Simulation summary

CaF2-type CoSi2, uniaxial [111] strain of -1% by r2SCAN-L → volume 12.6 Å³/atom [observed: unstrained CoSi2 (Fm-3m): volume = 12.87 Å³/atom (diffraction)]
Al4CuRh3 [No. 123] by MACE-MPA-0 (machine-learned potential) → volume 13.4 Å³/atom
Ga3AlN2As2 [Fmm2] by GGA-PBEsol → volume 16.2 Å³/atom
Bi2CdBa2 [No. 36] by r2SCAN+SOC → volume 40.3 Å³/atom